Calculated properties

LaCo4Al3 [R-3m] | r2SCAN (remark: without LO-TO splitting) | highest Γ-point phonon frequency: 400 cm-1
L21 NbRu$_2$Al, (001)-plane biaxial strain: +1.5% | PBEsol (remark: without LO-TO splitting) | highest Γ-point phonon frequency: 308 cm-1
cesium rubidium lithium iodide CsRbLi$_3$I$_5$ [Cm, no. 8] | PBEsol | density ρ: 4.008 g/cc | average nearest-neighbor distance: 2.941 Å | a-axis lattice constant: 16.15 Å | cell parameter along the b axis: 4.622 Å | lattice constant c: 10.77 Å | conventional unit cell angle β: 115.7 degrees
LaLuO3 [P-6m2] | PBEsol (remark: without LO-TO splitting) | highest Γ-point phonon frequency: 624 cm-1
Sn$_2$GeSTe$_2$ [P3m1, no. 156], P = 8 GPa | LDA | cell volume per atom: 23.8 Å³ per atom
In$_2$Si$_2$O$_7$ [P2$_1$/c, no. 14] | SevenNet-0 (machine-learned potential) | cell volume per atom: 12.3 Å³ per atom; vs observed: In2Si2O7 (C2/m): volume 11.89 Å³/atom (300 K, diffraction)
yttrium indium selenide YInSe$_2$ [Amm2, no. 38] | r2SCAN | cell volume per atom: 24.3 Å³ per atom
InCuOS [R$\bar{3}$m, no. 166] | optB88-vdW (remark: doubtful: it includes the strain energy of another functional's geometry) | ΔE$_f$: -0.90 eV per atom
aluminum rhodium fluoride AlRhF$_6$ [R$\bar{3}$, no. 148], ε_[1$\bar{1}$00] = -1.5%, uniaxial | r2SCAN | low-frequency dielectric constant: 5.0
Cd4HgS4Se [R3m] | LDA | ΔE$_f$: -0.56 eV per atom
orthorhombic tridymite (SiO$_2$) [C222$_1$, no. 20], ε_[100] = +0.8%, uniaxial | PET-OMAD-S+D3(BJ) (machine-learned potential) | strain energy per atom: 0.141 meV atom⁻¹ | uniaxial stress σ (positive in tension): 0.394 GPa
Ba$_4$SnSiTe$_8$ [Pm, no. 6] | PBEsol (remark: without LO-TO splitting) | highest Γ-point phonon frequency: 350 cm-1
CuCoP [F-43m] | HSE12s | calculated band-gap energy: 0.00 eV
intermetallic NbAg$_3$ [P4/nmm, no. 129] | r²SCAN+SOC | ΔE$_f$: 0.16 eV per atom
ordered Zn$_{0.5}$Cd$_{0.5}$Te [Pmc2$_1$, no. 26] | r2SCAN | ΔE$_f$: -0.55 eV per atom
BaSiTe$_3$ [P$\bar{1}$, no. 2] | LDA | ΔE$_f$: -0.70 eV per atom
Sn2CuO2Cl2 [C2/m] | rVV10 | density of states within about 0.2 eV of the Fermi energy: 0.313 states/eV per atom | spin polarization near E$_F$: -51.55 % | highest spin moment of any atom: 0.499 Bohr magnetons
V2Sn [I4/mmm] | HSE06 | cell volume per atom: 15.4 Å³ per atom
Mg$_6$SSe$_2$Te$_3$ [Pm, no. 6] | r²SCAN+D4 | average high-frequency dielectric constant: 4.627 | polarization-averaged long-wavelength refractive index: 2.151
ScZrPd4Ga2 [P-6m2] | r2SCAN | density of states within about 0.2 eV of the Fermi energy: 0.604 states/eV per atom
Li2LuBiTe4 [P2/m] | r2SCAN | lowest zone-center optical phonon frequency (negative if imaginary): 34.05 cm-1
wurtzite CdSe [P6$_3$mc, no. 186] | PBEsol on HSE06 bands + SOC | direction-averaged μ$_e$ at 300 K: 706.3 cm²/Vs | in-plane (basal) electron mobility at 300 K: 697.9 cm²/Vs | c-axis electron mobility at 300 K: 723.0 cm²/Vs | longitudinal electron mobility (parallel to stress, 300 K): 697.9 cm²/Vs | μ$_n$ (⊥ stress, avg., 300 K): 710.4 cm²/Vs | hole mobility μ$_h$ at 300 K (averaged over directions): 38.24 cm²/Vs; vs observed: electron mobility 650 cm²/(V s) (hexagonal (α)), electron mobility 720 cm²/(V s) (300 K, drift mobility), electron mobility 650 cm²/(V s) (300 K, undoped), hole mobility 75 cm²/(V s) (300 K)
Sr3BAsO3 [P63/mmc] | r2SCAN | CBM effective mass: 0.28 mₑ
zinc tantalum nitride ZnTa$_2$N$_4$ [Fd$\bar{3}$m, no. 227] | r²SCAN+D3(BJ)-ATM | ΔE$_f$: -1.02 eV per atom